In experiments on KTa0.5Nb0.5O3 (alloy), the band gap is 3.6 eV. With HSE06, we obtain for K2TaNbO6 in Amm2 a calculated least direct gap of 3.88 eV, a calculated band gap with spin-orbit coupling of 3.58 eV, a density of 5.80 g/cm³ and an energy above competing phases of 2 meV/atom.

Calculations on 1H-CaAlSi in P-6m2 with r²SCAN yield a formation energy of -0.45 eV/atom.

Calculations on KNi2AlO6 in P-31m with r2SCAN+U yield a calculated least direct gap of 2.22 eV.

Calculations on BaMg3Ga2Ge2O10Cl2 in P-1 with HSE06 yield a calculated band gap of 5.63 eV.

When KTaO3 (Pm-3m) is measured, the smallest direct gap is 4.15 eV (295 K, spectroscopic ellipsometry). With HSE06, we obtain for KTaO3 in Pm-3m a calculated least direct gap of 4.23 eV.

With learned potential, on a structure that it relaxed and DFT didn't, we obtain for the (01-12) surface of Y3IrTe2 in P-3m1 an adsorption energy of O by a learned potential, on a structure that it relaxed and DFT didn't of -1.37 eV, an adsorption energy of OH by a learned potential, on a structure that it relaxed and DFT didn't of -1.66 eV and an adsorption energy of O less that of OH by a learned potential, on a structure that it relaxed and DFT didn't of 0.29 eV.

Calculations on Zr6As5N2H2 in R-3m with r2SCAN+D4 yield a volume of 16.8 Å³/atom.

With r²SCAN, we obtain for Hf2AsTe in P63/mmc a density of 10.56 g/cm³, an energy above competing phases of 89 meV/atom, a cohesive energy of 5.39 eV/atom and a states at Fermi level of 0.38 per eV per atom.

Calculations on the (100) surface of La2NiO4 in P42/ncm with r²SCAN yield a surface energy of 1.09 J/m2.

Calculations on ReNi23Si8 in P4/mmm with r²SCAN yield a magnetic moment of 0.12 μB/atom.

Calculations on SmTc2Ge2 in I4/mmm with r²SCAN yield a volume of 18.5 Å³/atom.

Calculations on ScHfTi2N4 in P63mc with r²SCAN yield a formation energy of -1.97 eV/atom.

With r²SCAN, we obtain for the (100) surface of ErOF in P21/c (remark: 4f levels left out) an ionization potential of 7.19 eV.

With r2SCAN+rVV10, we obtain for KAlTe2 in Fdd2 a shear modulus of 8 GPa and a Young's modulus of 21 GPa.

Experiment gives Ag2MoO4 (Fd-3m) a volume of 14.45 Å³/atom (298 K, diffraction). With HSEsol, we obtain for β-Ag2MoO4 a volume of 14.1 Å³/atom.

Calculations on CrVO4-type InPO4 in Cmcm with an optimally tuned hybrid (PBE-based, with a spin-orbit correction) yield a calculated excess of the least direct gap over the band gap, by the optimally tuned hybrid of 0.32 eV.

With r²SCAN, we obtain for the (01-1) surface of Ba2CeBiO6 in P-1 (on: anion) an adsorption energy of H on an anion of -1.24 eV.

As measured, Fe2SiO4 (Pnma) has a formation enthalpy of -1471.1 kJ/mol (298 K). With r2SCAN+U, we obtain for Fe2SiO4 in R-3 a formation energy of -2.17 eV/atom.

Calculations on GaAlSeS2 in P3c1 with r2SCAN+rVV10 yield a barrier to sliding of 0.37 meV/Å².

Calculations on YHfB3Sb in P-6m2 with r²SCAN yield a density of 7.68 g/cm³, an energy above competing phases of 283 meV/atom, a cohesive energy of 6.01 eV/atom and a states at Fermi level of 0.42 per eV per atom.

With r2SCAN+U+rVV10, we obtain for the (11-1) surface of CuTaO3 in C2/m a surface energy of 0.81 J/m2.

Calculations on RaSiSe3 in Pnma with r²SCAN yield a density of 5.51 g/cm³ and an energy above competing phases of 42 meV/atom.

With r2SCAN+D4, we obtain for GaSe2 in P-1 a formation energy of -0.49 eV/atom.

With r2SCAN+rVV10, we obtain for KHg2AlTe4 in I-42m a density of 6.02 g/cm³, an energy above competing phases of 93 meV/atom, a cohesive energy of 2.47 eV/atom and a states at Fermi level of 0.02 per eV per atom.